Calculated properties

| formula | space group | case | functional | result | experimental value |
|---|---|---|---|---|---|
| ScGaTeO₆ | P4₂nm, No. 102 | (110)-oriented surface | r²SCAN | ionization potential (IP) 7.45 eV | - |
| TaMo₂ | P3̄m1, No. 164 | (101̄2)-oriented surface | r²SCAN | γ_surf 3.19 J/m^2 | - |
| Zr₃TiO₈ | P2₁, No. 4 | - | r²SCAN+rVV10 | cell volume per atom 11.2 Å3/atom | - |
| Y₃O₂NS | P6₃mc, No. 186 | - | r²SCAN | shear modulus μ 57 GPa; E 147 GPa | - |
| CuCoSe₂S₂ | P2₁/c, No. 14 | - | r²SCAN | ΔE_f -0.25 eV atom⁻¹ | - |
| ZnIn₃N₄ | P4̄3m, No. 215 | - | r²SCAN | ΔE_f 0.10 eV atom⁻¹ | - |
| Ga₃AlTeSe₃ | P3m1, No. 156 | - | r²SCAN+D4 | mass density 4.76 g/cc; ΔE vs. competing phases 40 meV atom⁻¹ | - |
| Pb₂Lu₂O₅ | P4̄m2, No. 115 | - | r²SCAN with independent particles and HSE06's gap, at long wavelengths | static birefringence Δn (IPA) 0.015; static refractive index in the independent-particle approximation 2.18 | - |
| ScAl₄Ti₅N₁₀ | P3m1, No. 156 | (011̄1)-oriented surface | r²SCAN | γ_surf 2.36 J/m^2 | - |
| Cu₃GeS₄ | I4̄2m, No. 121 | - | r²SCAN+rVV10 | mass density 4.58 g/cc; ΔE vs. competing phases -14 meV atom⁻¹; cohesion energy 4.02 eV atom⁻¹; DOS at E_F 0.58 per eV per atom | - |
| La₂Ti₄O₁₁ | P31c, No. 159 | - | HSE06 | calculated electronic band gap 3.95 eV | - |
| HfGeO₄ | Cmmm, No. 65 | - | r²SCAN | mass density 7.96 g/cc; ΔE vs. competing phases 119 meV atom⁻¹; cohesion energy 6.31 eV atom⁻¹ | - |
| TaO(PO₄) | P4/n, No. 85 | - | DD-r²SCANH with spin-orbit coupling | calculated electronic band gap 6.73 eV | - |
| CaBiScTiO6 | R3 | - | r²SCAN | ΔE_f -2.98 eV atom⁻¹ | - |
| Fe₂NiBe₂Ga | P4/mmm, No. 123 | - | r²SCAN | ΔE_f -0.21 eV atom⁻¹ | - |
| CuAlSi₂As₄ | I4̄, No. 82 | - | r²SCAN | incompressibility 82 GPa | - |
| alpha-NaVO₃ | - | - | r²SCAN | cell volume per atom 13.8 Å3/atom | NaVO3 (Cc): volume 13.74 Å³/atom (diffraction) |
| Zr₂CN | C2/m, No. 12 | (101)-oriented surface | r²SCAN | γ_surf 1.63 J/m^2 | - |
| Sn(NH₃)Br₂ | Cm, No. 8 | - | rev-vdW-DF2 | ΔE_f -0.57 eV atom⁻¹ | Sn(NH3)Br2 (phase not stated): formation enthalpy -384 kJ/mol (single crystal) |
| 211 MAX phase Nb₂AlC | - | - | r²SCAN | shear modulus μ 120 GPa; E 296 GPa | shear modulus 117 GPa (polycrystal, ultrasonic speeds of sound), Young's modulus 286 GPa |
| La₃Ga₂AlCr₂O₁₂ | P1, No. 1 | - | r²SCAN | ΔE_f -2.92 eV atom⁻¹ | - |
| Hf₄Ru₇As₆ | Im3̄m, No. 229 | - | r²SCAN | cell volume per atom 15.7 Å3/atom | - |
| YRhSi₂ | Cmcm, No. 63 | - | r²SCAN+rVV10 | current spin polarisation (positive for majority spin) 0.00 %; v_F (rms) 6.57 10⁵ m/s; smallest principal value of the plasma frequency tensor 2.95 eV; resistivity × mean free path (ρλ) 13.0 10⁻¹⁶ Ω m²; ρλ along the best axis 8.6 10⁻¹⁶ Ω m²; resistivity scaling figure of merit ρ_0 × λ (worst axis) 34.2 10⁻¹⁶ Ω m² | - |
| Sr₂Te₅Cl₂ | P4̄m2, No. 115 | - | r²SCAN | minimum ħω_p over polarizations 0.08 eV; principal plasma energy ratio ħω_p,mid/ħω_p,max 1; α_sol (flat surface) 32 %; daylight transmittance at a film thickness of 10 nm 74 %; plasmonic figure of merit −ε′/ε″ at 633 nm 1.65; reflectance R at λ = 633 nm 71 % | - |